We ran HSEsol on ordered Cd0.25Hg0.75S0.75Te0.25 (space group R3m, rhombohedral) and found that its computed bandgap energy is 0.39 eV.
When Cu4NiSi2S7 (space group C2, monoclinic) (under an applied pressure of 6 GPa) is calculated with r2SCAN-L, the magnetic moment per atom is 0.13 Bohr magnetons per atom.
When La4AgS7 (space group C2/m, monoclinic) is calculated with r²SCAN, the volume is 25.3 Å3/atom.
We ran GGA-PBEsol on CdO (space group Fm-3m, cubic) (ε_biax = +2% in the (001) plane) and found that its volume is 13.2 Å3/atom. In experiments on unstrained CdO (Fm-3m), the volume is 12.95 Å³/atom (diffraction).
When CaTiSe3 (space group Pm-3m, cubic) is calculated with PBEsol+DMFT, the largest long-lived d-shell local moment in the paramagnetic state is 0.077 μ_B, the highest instantaneous on-site magnetic moment of the d electrons is 1.494 μ_B and the ratio of the quasiparticle effective mass to the band mass is 1.053.
When Co3PdNi4 (space group C2/m, monoclinic) (ε_biax = +1% in the (100) plane) is calculated with GGA-PBEsol, the volume is 11.1 Å3/atom.
When ZrRhGa (space group P6_3/mmc, hexagonal) is calculated with SevenNet-l3i5 (machine-learned potential), the K_0 is 144 GPa.
We ran HSE on PbIn2SnO6 (space group R-3, rhombohedral) (under an applied pressure of 3 GPa) and found that its lattice parameter a is 5.518 Å, its unit-cell parameter c is 17.44 Å, its crystallographic density D_x is 7.056 g/cc, its average nearest-neighbour interatomic distance is 2.132 Å, its shortest bond length from Pb to its first coordination sphere is 2.544 Å and its maximum first-shell Pb–neighbour separation r_max is 2.544 Å.
When FePtNi3 (space group Cmcm, orthorhombic) is calculated with SOGGA, the average DOS within approximately ±0.2 eV of the Fermi level is 0.987 states/eV per atom, the spin polarisation near the Fermi level is -52.54 % and the largest local spin magnetic moment μ_spin is 2.865 μ_B.
We ran DD-r2SCANH+SOC on C4H6N2Te2Pb (space group Pmmn, orthorhombic) (under an applied pressure of 1 GPa) and found that its computed direct band gap is 3.220 eV.
When tetragonal perovskite SrRuO3 (space group I4/mcm, tetragonal) (under an applied pressure of 1.5 GPa) is calculated with LDA, the magnetic moment per atom is 0.25 Bohr magnetons per atom. In the lab, SrRuO3 (perovskite) at ambient pressure shows a saturation moment per atom of 0.32 μB (approximate, ground state).
When NaPbLaBr6 (space group P3, trigonal) is calculated with G0W0+BSE (remark: doubtful), the exciton binding energy (lowest direct state) is 0.581 eV and the BSE refractive index at 589 nm is 2.279.
We ran GGA-PBEsol on Zr2IrRu3 (space group R-3m, rhombohedral) and found that its formation energy from the elements is -0.44 eV atom⁻¹.
We ran GGA-PBEsol on Ni8N (space group P42/mnm) and found that its lowest optical phonon frequency at Γ (imaginary shown as negative) is -53.57 cm^-1.
When C4Br4S3 (space group P-1) is calculated with rVV10, the formation energy from the elements is 0.02 eV atom⁻¹.
When C6H4ClNO2 (space group P-1, triclinic) (under an applied pressure of 3 GPa) is calculated with HSE06+D3, the volume is 9.6 Å3/atom. When C6H4ClNO2 (P-1) at ambient pressure is measured, the volume is 11.04 Å³/atom (90 K, diffraction).
We ran Stillinger-Weber (force field) on ordered Hg0.125Zn0.875S0.875Se0.125 (space group P3m1, trigonal) and found that its volume is 20.7 Å3/atom.
We ran SCAN on HfInTe2 (space group R-3m, rhombohedral) (at the lattice parameters of HfInSe2) and found that its average DOS within approximately ±0.2 eV of the Fermi level is 0.435 states/eV per atom and its mean Fermi velocity ⟨v_F⟩ is 7.094 10⁵ m/s.
When Ti4PbC3 (space group P6_3/mmc, hexagonal) is calculated with PET-OMAD-S (machine-learned potential), the volume is 12.5 Å3/atom.
When MnSn2O2Cl2 (space group C2/m, monoclinic) (uud state) is calculated with B3LYP, the largest local spin magnetic moment μ_spin is 4.507 μ_B and the energy relative to the ferromagnetically initialized state is -9.552 meV per Mn atom.
We ran r²SCAN on FeSeO (space group P21/c) (+2.4% biaxial strain in the (100) plane, other dimensions held) and found that its computed direct band gap is 1.171 eV.
When AgZnCdTlS4 (space group Ama2, orthorhombic) is calculated with AM05 (remark: doubtful: it includes the strain energy of another functional's geometry), the energy difference ΔE with respect to the I-4 ordered configuration is 9.988 meV per atom.
When Ti5In3 (space group Cmmm, orthorhombic) is calculated with GGA-PBEsol, the crystallographic density D_x is 6.718 g/cc, the average nearest-neighbour interatomic distance is 2.885 Å, the lattice parameter a is 8.350 Å, the length of lattice vector b is 8.411 Å, the unit-cell parameter c is 4.109 Å and the mean Ti-site bond distance (CN = 12) is 2.938 Å.
We ran LDA on wurtzite InSb (space group P6_3mc, hexagonal) (remark: without LO-TO splitting) and found that its highest-frequency Γ mode without LO–TO splitting is 185 cm^-1. Experiment gives InSb (zinc blende, F-43m) a highest zone-centre phonon of 180 cm⁻¹ (Raman spectroscopy).
When Ca3Sc4O9 (space group R3, rhombohedral) is calculated with HLE16 (remark: doubtful), the reciprocal of the direction-averaged inverse hole effective mass is 1.856 m_0.
When FeCu2 (space group Fmmm) (+1.5% biaxial strain in the (001) plane) is calculated with r²SCAN (remark: not the ground state), the average DOS within approximately ±0.4 eV of the Fermi level is 0.824 states/eV per atom and the largest local spin magnetic moment μ_spin is 2.800 μ_B.
When Pb3HgZn3S7 (space group R3m, rhombohedral) is calculated with OFR2 (remark: doubtful: it includes the strain energy of another functional's geometry), the formation energy from the elements is -0.52 eV atom⁻¹.
We ran LDA on Mo4AuGeC2 (space group P-6m2) and found that its volume is 13.2 Å3/atom.
When AlV4Mo5 (space group P4/mmm, tetragonal) (at the lattice parameters of AlNb4Mo5) is calculated with r²SCAN, the average nearest-neighbour interatomic distance is 2.753 Å and the mean radius of the first coordination shell around the vanadium site is 2.885 Å.
When K3Na2AuO2Te (space group P-4m2, tetragonal) (ε_biax = +1% in the (001) plane) is calculated with r²SCAN, the reciprocal of the direction-averaged inverse hole effective mass is 1.602 m_0, the strain energy E_s is 0.914 meV per atom and the mean in-plane normal stress in the tension-positive convention is 0.535 GPa.
We ran LDA on Ti4VIn3 (space group I4/mmm, tetragonal) (under uniaxial strain of +1% in the [100] direction) and found that its average DOS within approximately ±0.2 eV of the Fermi level is 0.643 states/eV per atom.
We ran LAK on K2LiAlH6 (space group Fm-3m, cubic) and found that its reciprocal of the direction-averaged inverse hole effective mass is 0.682 m_0 and its median optical transition energy is 7.557 eV.